Crystal & Space group & Case & Theory & Remark & Result & experiment \\
\hline
Fe7Ni & P2/m & - & HSE06 & - & magnetic moment 2.5 μB per atom & - \\
Zr$_4$TaC$_5$ & I4/m, No. 87 & - & r2SCAN & - & elastic constant C33 522.4 GPa; elastic constant C44 183.4 GPa; Poisson's ratio (Hill average) 0.196; longitudinal speed of sound in a polycrystal 7.973 km/s; transverse speed of sound in a polycrystal 4.901 km/s; elastic Debye temperature 691.9 K & - \\
MnNi2As & P4/mmm & -0.8% biaxial strain in the (001) plane & MS-B86bl & - & magnetic moment 0.0 μB per atom & - \\
BaCuSO & Pmmm, No. 47 & +1.5% strain applied along the [001] axis & PBEsol & - & volume 20 Å³ per atom & - \\
YZnAl & P63/mmc & - & PBEsol & - & volume 20 Å³ per atom & - \\
ordered Ba$_{0.5}$Sr$_{0.5}$Cl$_2$ & P4/mmm, No. 123 & - & AM05 & - & calculated band gap 5.2 eV & - \\
Lu$_2$Pt$_3$Pd$_3$ & Pmmm, No. 47 & - & LDA (VWN) & - & density of states within about 0.2 eV of the Fermi level 0.784 states/eV per atom & - \\
V3GaC & Pm-3m & - & MS-B86bl & - & density of states within about 0.2 eV of the Fermi level 0.854 states/eV per atom; spin polarisation near the Fermi level 19.70 %; largest spin moment on one atom 0.694 μB & - \\
tin ditelluride & P6$_3$mc, No. 186 & biaxially strained by -3% in the (0001) plane & r2SCAN+rVV10 & - & volume 32 Å³ per atom & - \\
Sr$_2$AuGa & Amm2, No. 38 & - & r2SCAN & - & formation energy -0.6 eV per atom & - \\
RuAuF$_6$ & P$\bar{3}$1c, No. 163 & - & r2SCAN & doubtful: the gap is so narrow that the bands may be inverted & hole mass (harmonic mean over directions) 1.203 m_e & - \\
Sc$_6$Ru$_4$CuAu & I4/mmm, No. 139 & shear strain of +3% between the [100] and [001] directions & MACE-MPA-0 (machine-learned potential) & - & energy relative to the unstrained cell 2.219 meV/atom; shear stress 1.384 GPa & - \\
Ti$_5$NbIr$_6$ & Immm, No. 71 & in the Ti$_5$NbCo$_6$ lattice & PBEsol & - & bulk modulus 465 GPa & - \\
Sr$_2$CaNSb & Imma, No. 74 & - & r2SCAN & - & formation energy -1.2 eV per atom & - \\
Ta$_2$W$_3$Ru$_4$ & P$\bar{3}$m1, No. 164 & - & HSE06 & - & volume 15 Å³ per atom & - \\
Bi6S2Te7 & C2/m & - & HSE06+D3(BJ) & - & calculated smallest direct gap 0.791 eV & - \\
Fe$_2$CoNiB$_4$ & Pm, No. 6 & ordered variant in Pm & TM & - & magnetic moment 0.2 μB per atom & - \\
Nb$_3$Sb & Pm$\bar{3}$n, No. 223 & +2% strain applied along the [001] axis & TPSS & - & volume 19 Å³ per atom & unstrained Nb3Sb (Pm-3n): volume 18.19 Å³/atom (diffraction) \\
Sr$_2$TaNbN$_2$O$_4$ & P4cc, No. 103 & at 2.5 GPa & HSE06 & - & change in volume -1.862 % & - \\
MoTaS$_2$Se$_2$ & P$\bar{6}$m2, No. 187 & - & r2SCAN+D3(BJ) & - & volume 20 Å³ per atom & - \\
ordered Hf$_{0.5}$Zr$_{0.5}$ & P$\bar{6}$m2, No. 187 & +3% equibiaxial strain in (0001), other strain components zero & WC & - & density of states within about 0.2 eV of the Fermi level 0.985 states/eV per atom; mean Fermi velocity 3.094 10⁵ m/s & - \\
Ni$_2$Al & I4/mcm, No. 140 & - & SevenNet-0 (machine-learned potential) & - & volume 12 Å³ per atom & - \\
Rh$_5$Au & P4/mmm, No. 123 & - & PET-OMat-S (machine-learned potential) & - & volume 15 Å³ per atom & - \\
YPd$_5$Al$_4$ & P4/mmm, No. 123 & +1.5% strain applied along the [100] axis & r2SCAN & - & calculated band gap 0.0 eV & - \\
FeCoPtNi & Pmmm, No. 47 & +1% strain applied along the [010] axis & PBEsol & - & magnetic moment 1.4 μB per atom & unstrained FeCoPtNi (alloy, Fm-3m): saturation moment per atom 1.452 μB (50 K, isothermal magnetization) \\
Mg$_2$SnZnO$_4$ & P2/m, No. 10 & at 16 GPa & r2SCAN & - & volume 10 Å³ per atom & - \\
Nb$_6$Fe$_7$ & R$\bar{3}$m, No. 166 & at 2 GPa & HSE06 & - & density of states within about 0.4 eV of the Fermi level 0.603 states/eV per atom; spin polarisation near the Fermi level 24.72 %; largest spin moment on one atom 2.919 μB & - \\
C$_5$H$_{12}$Cl$_2$N$_4$OZn & P$\bar{1}$, No. 2 & at 6 GPa & LDA & doubtful & hole mass (harmonic mean over directions) 3.607 m_e & - \\
1T-HfTe2 & P-3m1 & -3.6% biaxial strain in the (0001) plane & r2SCAN+D3(BJ) & - & volume 29 Å³ per atom & - \\
MgV$_3$N & Pm$\bar{3}$m, No. 221 & in the MgTi$_3$N lattice & TPSS & - & density of states within about 0.2 eV of the Fermi level 1.065 states/eV per atom; spin polarisation near the Fermi level 1.33 %; largest spin moment on one atom 0.702 μB & - \\
Sn$_2$TiS$_6$ & P$\bar{3}$1m, No. 162 & - & LDA & - & elastic constant C44 14.30 GPa; Poisson's ratio (Hill average) 0.273 & - \\
monoclinic double perovskite strontium yttrium niobate & - & at 8 GPa & PBEsol & doubtful & hole mass (harmonic mean over directions) 3.220 m_e & - \\